Computed values

Q: What does PET-OMat-S (machine-learned potential) give for ZrTiV2Co4Si4 in Pm (+2% isotropic strain within the (001) plane)?
A: The volume is 13.3 Å³/atom.

Task: estimate the DFT-r2SCAN result for IrRhPt6 in P-6m2.
Answer: volume 15.1 Å³/atom

Q: What does PET-OMat-S+D3(BJ) (machine-learned potential) give for osmium sesquisilicide in P-4c2?
A: The volume is 13.9 Å³/atom.
In the lab, Os2Si3 (P-4c2) shows a volume of 13.75 Å³/atom (diffraction).

Task: estimate the MACE-MPA-0 (machine-learned potential) result for KScHf2O6 in Amm2.
Answer: volume 14.1 Å³/atom

Task: estimate the DFT-r2SCAN result for ThRu3Si2 in P6/mmm.
Answer: volume 16.4 Å³/atom

Task: estimate the MS2 result for chromium(III) nitride in P-6m2.
Answer: volume 7.9 Å³/atom
Experiment gives CrN (Fm-3m) a volume of 8.92 Å³/atom (diffraction).

Task: estimate the PBE+D3(BJ) result for Ga2PBr in R3m.
Answer: volume 26.0 Å³/atom

Task: estimate the DFT-PBE result for Ni3Ag3Bi2 in Pm.
Answer: volume 18.2 Å³/atom

Task: estimate the SevenNet-0 (machine-learned potential) result for sodium yttrium tetrafluoride in R-3m.
Answer: volume 14.4 Å³/atom

Q: What does RPBE give for SrNi2As2 in I4/mmm (+2.4% isotropic strain within the (001) plane)?
A: The volume is 19.2 Å³/atom.

Task: estimate the DFT-PBEsol result for Co2NiSi6 in I4/mmm.
Answer: volume 12.6 Å³/atom

Task: estimate the DFT-r2SCAN result for Ga4PAsSb2 in Pm (uniaxially strained by +1.2% along [100]).
Answer: volume 25.1 Å³/atom

Task: estimate the DFT-PBEsol result for MgAl2TiO6 in P4/mmm.
Answer: volume 9.3 Å³/atom

Task: estimate the MACE-MPA-0 (machine-learned potential) result for GeWO5 in Pm.
Answer: volume 12.0 Å³/atom

Task: estimate the DFT (LDA) result for Sn5S8Se2 in P3m1.
Answer: volume 22.4 Å³/atom

Q: What does rev-vdW-DF2 give for FeTaS2Te2 in P-6m2?
A: The volume is 20.9 Å³/atom.